We ran MS1 on monoclinic MgAuF4 [P2_1/c] and found that its density of states within about 0.4 eV of the Fermi level is 0.270 states/eV per atom.
When wurtzite GaP is calculated with r2SCAN, the lattice constant a is 3.840 Å, the lattice constant c is 6.335 Å, the density is 4.134 g/cm³, the mean distance to the nearest neighbour is 2.357 Å, the shortest distance from P to its first shell of neighbours is 2.357 Å and the longest distance from P to its first shell of neighbours is 2.368 Å. As measured, GaP (F-43m) has a density of 4.13 g/cm³ (theoretical density). As measured, GaP (P63mc) has a = 3.839, c = 6.34 Å (nanostructure, powder X-ray diffraction).
When monoclinic NaAgGe2H6 [Pm] is calculated with r²SCAN+D3(BJ) (remark: doubtful: it includes the strain energy of another functional's geometry), the formation energy is 0.1 eV per atom.
When rhombohedral CuCrSe2 [R3m] (under an applied pressure of 10 GPa) is calculated with HSE06, the net magnetic moment is 0.8 μB per atom.
We ran r²SCAN+D3(BJ) on Ca2LaO2 [R-3m] and found that its volume is 19 Å³ per atom.
When triclinic Zr3PtS4Se2Te2 [P1] is calculated with BEEF-vdW, the volume is 27 Å³ per atom.
We ran HSE06 on Cd5HgSe4Te2 [P3m1] and found that its calculated band gap is 0.6 eV.
We ran r²SCAN+rVV10 on cubic Fr2MoCuI6 [Fm-3m] (remark: not the ground state) and found that its net magnetic moment is 0.3 μB per atom.
We ran r2SCAN on orthorhombic HfTaNbC2 [Imm2] (biaxially strained by +2% in the (001) plane) and found that its volume is 14 Å³ per atom.
When tetragonal BaLi2AgZn [I4mm] is calculated with PBEsol, the bulk modulus is 25 GPa.
We ran SevenNet-0 (machine-learned potential) on Zn3CdP8 [P1] and found that its volume is 21 Å³ per atom.
We ran r²SCAN+D3(BJ)-ATM on tetragonal Cs2PoBrCl5 [I4mm] and found that its static dielectric constant is 7.